{"formula": "bcc iron", "xc": "RPBE", "elastic Debye temperature [K]": 436.4, "experimental value": "Debye temperature 453 K (calorimetric, fit to whole heat capacity curve)"}
{"formula": "Mg2O12Sb3Ta", "sg": "Cmm2, orthorhombic", "xc": "HSE06@PBE", "calculated band gap [eV]": 3.82}
{"formula": "ordered MnS0.5Te0.5", "sg": "R-3m, rhombohedral", "xc": "PET-OMat-S (machine-learned potential)", "elastic constant C44 [GPa]": 38.77, "Poisson's ratio (Hill average)": 0.228, "longitudinal speed of sound in a polycrystal [km/s]": 4.045, "transverse speed of sound in a polycrystal [km/s]": 2.401, "elastic Debye temperature [K]": 296.2}
{"formula": "Ge2PbSi", "sg": "P3m1, trigonal", "xc": "MACE-MPA-0 (machine-learned potential)", "formation energy [eV per atom]": 0.23}
{"formula": "ordered GaTe0.25Se0.75", "sg": "P-3m1, trigonal", "case": "strained +4.5% in shear between [11-20] and [0001]", "xc": "HSE06@PBE", "calculated smallest direct gap [eV]": 1.300}
{"formula": "RuNiAl2", "sg": "Cmmm", "case": "P4/mmm order with 67% unlike pairs", "xc": "PW91", "density of states within about 0.4 eV of the Fermi level [states/eV per atom]": 0.276, "energy relative to the Cmmm order [meV/atom]": -10.78}
{"formula": "AlIn2O6Y", "sg": "R3, rhombohedral", "xc": "PBEsol", "volume [Å³ per atom]": 12.0}
{"formula": "LiNaO6TaV", "sg": "R3, rhombohedral", "xc": "PET-OMAD-S+D3(BJ) (machine-learned potential)", "volume [Å³ per atom]": 10.3}
{"formula": "Al3As2P", "sg": "Cm, monoclinic", "xc": "PET-OMat-S (machine-learned potential)", "volume [Å³ per atom]": 22.6}
{"formula": "Al7CsGeSr", "sg": "P4mm, tetragonal", "xc": "PBE", "remark": "doubtful", "density of states within about 0.2 eV of the Fermi level [states/eV per atom]": 0.307}
{"formula": "AlTa", "sg": "P-6m2, hexagonal", "xc": "PET-OMat-S (machine-learned potential)", "remark": "without LO-TO splitting", "highest zone-center phonon frequency [cm⁻¹]": 357}
{"formula": "PtPdSi2", "sg": "P21/m", "case": "-3% biaxial strain in the (010) plane", "xc": "optB88-vdW", "density of states within about 0.2 eV of the Fermi level [states/eV per atom]": 0.222, "energy relative to the unstrained cell [meV/atom]": 17.48, "mean in-plane stress, positive in tension [GPa]": -6.440}
{"formula": "α′-Ag3In", "case": "+1.5% biaxial strain parallel to (110), zero out-of-plane strain", "xc": "PBEsol", "remark": "without LO-TO splitting", "highest zone-center phonon frequency [cm⁻¹]": 147}
{"formula": "BaHfO6SrTi", "sg": "Pmmm, orthorhombic", "case": "-2% isotropic strain within the (100) plane", "xc": "PBEsol", "mean electron effective mass [electron masses]": 0.59}
{"formula": "NiPTe3", "sg": "R-3, rhombohedral", "xc": "rev-vdW-DF2", "formation energy [eV per atom]": -0.01}
{"formula": "magnesium oxide", "xc": "PBEsol", "volume [Å³ per atom]": 9.4, "experimental value": "volume 9.44 Å³/atom (diffraction)"}
{"formula": "tungsten", "xc": "PBE", "volume [Å³ per atom]": 16.0, "experimental value": "volume 15.85 Å³/atom (298 K, diffraction)"}
{"formula": "ordered MnS0.5Se0.5", "sg": "C222, orthorhombic", "xc": "SevenNet-l3i5 (machine-learned potential)", "remark": "doubtful", "shear modulus (Hill average) [GPa]": 10.58, "Young's modulus (Hill average) [GPa]": 30.07, "Poisson's ratio (Hill average)": 0.420, "longitudinal speed of sound in a polycrystal [km/s]": 4.520, "transverse speed of sound in a polycrystal [km/s]": 1.674, "elastic Debye temperature [K]": 195.4}
{"formula": "GaMn2Pt", "sg": "Pmmm, orthorhombic", "case": "-2% strain applied along the [010] axis", "xc": "PBEsol", "volume [Å³ per atom]": 13.5}
{"formula": "Al2Cu", "sg": "P-3m1, trigonal", "case": "+1.5% isotropic strain within the (11-20) plane", "xc": "EAM (force field)", "remark": "doubtful: it relaxed to a cell whose proportions differ from the given one's by over 8%; without LO-TO splitting", "highest zone-center phonon frequency [cm⁻¹]": 266}
{"formula": "TaNbO5", "sg": "P21/m", "case": "-1.5% biaxial strain in the (001) plane", "xc": "HSE06@PBE", "calculated band gap [eV]": 3.88}
{"formula": "O6Si2Ti", "sg": "C222, orthorhombic", "case": "under 3 GPa", "xc": "mBJ", "calculated smallest direct gap [eV]": 5.101}
{"formula": "C2NaO6Y", "sg": "C2, monoclinic", "case": "-0.8% strain applied along the [100] axis", "xc": "PBEsol", "calculated smallest direct gap [eV]": 4.637}
{"formula": "MgS", "sg": "P63mc", "case": "+3% biaxial strain in the (0001) plane, other dimensions held", "xc": "PBEsol", "hole mass (harmonic mean over directions) [m_e]": 0.673, "energy relative to the unstrained cell [meV/atom]": 16.14, "mean in-plane stress, positive in tension [GPa]": 3.620}